DFT results

compound	symmetry	system	theory	lattice parameter along the a axis [Å]	mass per unit volume [g/cm3]	average nearest-neighbour interatomic distance [Å]	minimum first-shell distance around N [Å]	maximum first-shell bond length around nitrogen [Å]	lattice strain perpendicular to the (111) planes [%]	experiment
cubic Hf₃N₄	I4̄3d, no. 220	biaxial ε_∥ = -1%, (111) plane	DFT-PBE	6.683	13.16	2.201	2.200	2.602	0.757	unstrained Hf3N4 (I-43d): a = 6.701 Å (powder X-ray diffraction); unstrained Hf3N4 (cubic (c-Hf3N4), I-43d): density 13.06 g/cm³